* KCrS2 [R-3m], -3.6% biaxial strain in the (0001) plane, other dimensions held: DFT-PBEsol maximum site-projected spin moment 2.684 μ_B, strain energy 28.52 meV atom⁻¹, mean in-plane stress σ_∥ (positive = tensile) -6.603 GPa; vs experimental value: unstrained KCrS2 (R-3m): ordered moment = 3.04 μB (for Cr, by neutron scattering)
* Ti2S3O [Amm2], +1.6% uniaxial strain along [010]: DFT (LDA) density of states at the Fermi level 0.077 states/eV per atom, uniaxial stress σ (positive in tension) 3.440 GPa
* beta-Si3N4, uniaxial [1-100] strain of -3%: DFT-PBE theoretical smallest direct gap 4.372 eV; vs experimental value: unstrained Si3N4 (c (cubic), Fd-3m): band gap = 4.8 eV
* PtCoFe2 [Cmmm]: DFT-PBEsol average DOS within approximately ±0.2 eV of the Fermi level 0.887 states/eV per atom, Fermi velocity averaged over the Fermi surface 3.102 10⁵ m/s, maximum site-projected spin moment 2.695 μ_B
* SbO2 [Fm-3m], at the lattice parameters of BiO2: SCAN theoretical bandgap energy 0.00 eV; vs experimental value: unstrained SbO2 (phase not stated): optical gap = 2.95 eV (UV spectroscopy)
* In2Ba6NF [Fm-3m], -3.6% strain along [001], no Poisson relaxation: AM05 average DOS within approximately ±0.2 eV of the Fermi level 0.843 states/eV per atom
* AuCu3-type Ga3Lu, +4.5% strain along [111], no Poisson relaxation: PET-OMat-S (machine-learned potential) (remark: without LO-TO splitting) highest-frequency Γ mode without LO–TO splitting 162 cm⁻¹
* LiEu2Si3 [C2/m]: PBE+U magnetization M 2.37 μB/atom
* Ge [Ia-3]: revPBE average DOS within approximately ±0.2 eV of the Fermi level 0.195 states/eV per atom
* rock-salt HfC [Fm-3m], -2% uniaxial strain along [001]: DFT-PBE minimum optical phonon frequency ω_min at the Γ point (imaginary modes negative) 411.0 cm⁻¹
* CaF2 [Fm-3m], +1% biaxial strain parallel to (001), zero out-of-plane strain: DFT-PBE hole eff. mass (directional harmonic avg.) 2.059 m₀, strain energy 1.298 meV atom⁻¹, mean in-plane stress σ_∥ (positive = tensile) 1.856 GPa
* AlGaO3 [R32]: DFT-r2SCAN theoretical smallest direct gap 4.914 eV; vs experimental value: AlGaO3 (alloy, R-3c): band gap = 6.45 eV (film, XPS energy-loss onset)
* Cu4Nb5Si4 [I4/m], +1% equibiaxial strain in (001): DFT-PBE average volume per atom 14.7 Å^3/atom; vs experimental value: unstrained Cu4Nb5Si4 (I4/m): volume = 14.38 Å³/atom (diffraction)
* scheelite-type HfSiO4 [I41/a]: DFT-PBE ρ_calc 7.583 g/cm^3, average nearest-neighbor distance 1.745 Å, a 4.747 Å, unit-cell parameter c 10.52 Å, average Hf-site bond length (8 nearest neighbors) 2.202 Å; vs experimental value: density = 7.76 g/cm³ (scheelite type), a = 4.719, c = 10.433 Å (scheelite type)
* RbCaBr2I [Pmma], -1.2% uniaxial strain along [001]: PET-OMat-S+D3(BJ) (machine-learned potential) strain energy 0.409 meV atom⁻¹, uniaxial stress σ (positive in tension) -0.287 GPa
* TiSnPb2O6 [P4mm], +2% equibiaxial strain in (001): DFT-r2SCAN strain energy 7.848 meV atom⁻¹, mean in-plane stress σ_∥ (positive = tensile) 4.766 GPa
* SnTi2PbO6 [P4/mmm]: MACE-MPA-0 (machine-learned potential) average volume per atom 12.4 Å^3/atom
* CaMg2AsBi [P3m1]: DFT-PBEsol average volume per atom 26.1 Å^3/atom
* Mo2Nb [P-3m1]: DFT-PBEsol bulk modulus K 248 GPa
* PdTe2 [P-3m1], -1% equibiaxial strain in (0001): DFT-r2SCAN average DOS within approximately ±0.2 eV of the Fermi level 0.473 states/eV per atom
* Ti2ZrBa3O9 [P4mm]: DFT-PBEsol formation energy per atom -3.24 eV atom⁻¹
* VTaO4 [I41md], at the lattice parameters of TaNbO4: DFT-PBE average DOS within approximately ±0.4 eV of the Fermi level 0.335 states/eV per atom, spin polarization near the Fermi level 97.13 %, maximum site-projected spin moment 2.053 μ_B
* ZnSiN2 [R3m], under an applied pressure of 5 GPa: PBE0@PBE theoretical smallest direct gap 3.106 eV
* NiCo3Li4O8 [R-3m]: DFT-PBEsol average DOS within approximately ±0.4 eV of the Fermi level 0.224 states/eV per atom, spin polarization near the Fermi level 60.85 %
* Hf2CSi [R-3m], at 2 GPa: MACE-MPA-0 (machine-learned potential) average volume per atom 15.4 Å^3/atom
* ZnMgO2 [R-3m], +3% strain along [11-20], no Poisson relaxation: DFT-r2SCAN average nearest-neighbor distance 2.114 Å, minimum first-shell distance around O 2.104 Å, maximum first-shell bond length around oxygen 2.171 Å
* GaCa2Li [Fm-3m]: MACE-MPA-0 (machine-learned potential) Hill shear modulus 20.15 GPa, Young's modulus (Voigt–Reuss–Hill average) 47.84 GPa, c11 43.40 GPa, c12 16.51 GPa, c44 26.43 GPa, ν (Hill average) 0.187
* PbAl2ZrO6 [P4/mmm]: DFT (LDA) average volume per atom 9.9 Å^3/atom
* NbZrCN [R3m], at 10 GPa: DFT-PBE average DOS within approximately ±0.2 eV of the Fermi level 0.324 states/eV per atom, Fermi velocity averaged over the Fermi surface 6.762 10⁵ m/s
* WC-type MoC, shear strain of +2.25% between the [1-100] and [11-20] directions: DFT-PBE (remark: without LO-TO splitting) highest-frequency Γ mode without LO–TO splitting 593 cm⁻¹
* ScGaCaN2 [R3m]: DFT-PBE formation energy per atom -1.04 eV atom⁻¹
* Zn2NCl [P-4m2], on the lattice of Mn2NCl: DFT-PBEsol theoretical bandgap energy 0.00 eV; vs experimental value: unstrained Zn2NCl (Pna21): band gap = 3.21 eV